Simulation summary

Task: estimate the EAM (force field) result for CoPdNi (I4mm, No. 107).
Answer: volume 12 Å³/atom

Task: estimate the PBE result for hexagonal Ag2O (-1% strain applied along the [11-20] axis).
Answer: volume 15 Å³/atom
In experiments on unstrained Ag2O (Pn-3m), the volume is 17.98 Å³/atom (diffraction).

Q: What does r2SCAN give for Cd4Si3GeN8 (P1)?
A: The volume is 12 Å³/atom.

Q: What does rev-vdW-DF2 give for Rh2Au2CSe (P4mm)?
A: The volume is 17 Å³/atom.

Task: estimate the r2SCAN result for Mo (I4/mmm, No. 139).
Answer: volume 16 Å³/atom
As measured, Mo (Im-3m) has a volume of 15.58 Å³/atom (diffraction).

Q: What does PBEsol give for Sn2C3Si3 (Cm, No. 8)?
A: The volume is 15 Å³/atom.

Task: estimate the PBEsol result for VNbO4 (Cmmm, No. 65).
Answer: volume 11 Å³/atom

Task: estimate the PBEsol result for Cr3Fe3Ni2C2 (P-4m2, No. 115) (remark: doubtful).
Answer: volume 10 Å³/atom